Simulation summary

| Compound | Space group | System | Method | Theoretical bandgap [eV] | measured |
|---|---|---|---|---|---|
| trigonal Al2CS | P3m1 | (11-20) face, 5.2 Å film | GGA-PBEsol | 0.79 | - |
| hexagonal boron monoarsenide | P63/mmc | free-standing 2D crystal, 3 layers | HSE03 | 0.27 | bulk BAs (zincblende, F-43m): band gap 1.82 eV |
| monoclinic GeSi2N4 | P21/m | - | HSE06@PBE | 5.21 | - |
| aluminium arsenide | - | (10-10) thin film, about 14 Å thick | GLLB-SC | 2.67 | - |
| orthorhombic Rb2SnO2 | P212121 | (100) face, 11.8 Å film | GGA-PBE | 1.94 | - |
| monoclinic HfMn3Fe3Ge6 | P2 | - | r²SCAN | 0.00 | - |
| orthorhombic Ga3AsSb2 | Imm2 | - | GGA-PBEsol | 0.00 | - |
| lithium chloride | - | (10-10) thin film, about 14 Å thick, with Br for the outermost Cl | GGA-PBE | 4.83 | - |
| orthorhombic ordered Sn0.5Ge0.5O2 | Cmmm | (010) face, 6.6 Å film | HSE06@PBE | 2.86 | - |
| c-boron nitride | - | (110) face, 6.4 Å film | PW91 | 2.26 | bulk BN (zincblende, F-43m): band gap 6.4 eV (300 K, indirect) |
| orthorhombic ordered Mg0.25Cd0.25Zn0.5O | Amm2 | (010) face, 4.0 Å film | GGA-PBE | 0.00 | - |
| cubic nickel | Fm-3m | (111) face, 4.1 Å film | GGA-PBEsol | 0.00 | bulk Ni (Fm-3m): band gap 0 eV (a metal, no gap) |
| orthorhombic zirconium ruthenium phosphide | Pnma | - | r²SCAN | 0.00 | band gap 0 eV (a metal, no gap) |
| monoclinic TaSn3Se8 | P2/m | free-standing 2D crystal, 1 layer | r2SCAN+rVV10 | 0.00 | - |
| MnCoB4 | Pmm2 | - | DFT-LDA | 0.00 | - |
| orthorhombic ordered TiSi0.5Ge0.5 | Cmmm | - | vdW-DF-C09 | 0.00 | - |